DFT results

Zn2GaAl3O8 in Cm, -2% uniaxial strain along [001]; DFT-PBE; volume per atom 10.3 A^3/atom
Ca₂TiSnO₆ in R3m; DFT-PBE; volume per atom 12.7 A^3/atom
Ba₂TiTaO₆ in P4/mmm, (110) biaxial strain, ε = -3%; DFT-PBEsol; volume per atom 12.7 A^3/atom
Al5NP2As2 in R3m; DFT-PBEsol; volume per atom 19.2 A^3/atom
Cu2InGaSe4 in I-4; PBE+D3(BJ); volume per atom 23.2 A^3/atom
ordered Ta₀.₄Nb₀.₆P in P6̄m2; DFT-PBE; volume per atom 16.0 A^3/atom
Sn4S7Se in R3m; PET-MAD-S 1.6 (machine-learned potential); volume per atom 24.0 A^3/atom
HfMoN₂ in P4/mmm; revTPSS; volume per atom 10.8 A^3/atom
Fe₂CoNi in P4/mmm; MACE-MPA-0 (machine-learned potential); volume per atom 11.7 A^3/atom
Ge2BiSbTe5 in P1; DFT-PBEsol; volume per atom 30.7 A^3/atom
ordered Mg₀.₅Zn₀.₅S in Cm, (001) biaxial strain, ε = +1.2%; MACE-MPA-0 (machine-learned potential); volume per atom 22.0 A^3/atom
manganese bismuth in P6₃/mmc, (0001) biaxial strain, ε = +1.2%; rVV10; volume per atom 24.0 A^3/atom; vs measured: unstrained MnBi (P63/mmc): volume = 24.50 Å³/atom (diffraction)